Compound, Space group, Case, experiment, Functional, Calculated minimum direct band gap [eV]
2H beta-GaSe, -, "2D sheet, 1 layer", "bulk GaSe (P63/mmc): smallest direct gap = 1.97 eV (powder, diffuse reflectance)", r2SCAN+D3(BJ), 2.689
monoclinic Ge2SSe, P21/m, "2D sheet, 1 layer", "bulk Ge2SSe (alloy, Pnma): smallest direct gap = 1.38 eV (polarised absorption and photoreflectance)", DFT-LDA, 1.300
Si, -, -, "smallest direct gap = 3.4 eV (298 K, at Γ)", WC, 2.634
Al2S3, R-3c, "(10-10) surface, 3.5 Å film", "bulk Al2S3 (α, P61): band gap = 4.1 eV (300 K)", HSE06 hybrid DFT, 4.081
GeBiSbTe4, R3m, -, "GeBiSbTe4 (trigonal, R-3m): band gap = 0.2 eV", rSCAN, 0.457
B3NP2, Imm2, "(100) surface, 6.0 Å film", -, GGA-PBEsol, 1.156
Pt3SSe5, P31m, "sheet, 2 layers", -, PBE+D3(BJ), 0.371
trigonal Hf3ZrS4Se4, P3m1, "2D sheet, 1 layer", -, HSE06@PBE, 1.539
tetragonal Ga2AlP3, I-4m2, "(100) surface plane, 7.7 Å film", -, r2SCAN meta-GGA, 2.112
bismuthinite (Bi2S3), -, "2D sheet, 1 layer", Bi2S3 (Pnma): smallest direct gap = 1.7 eV (electrodeposited film), HSE06@PBE, 2.269
Ge3N4, -, "(0001)-oriented film, about 8 Å thick, with P for the outermost N", -, GGA-PBEsol, 0.939
TaPO5, -, "(100)-oriented film, about 10 Å thick (on the ordered crystal's own axes)", -, GGA-PBE, 2.539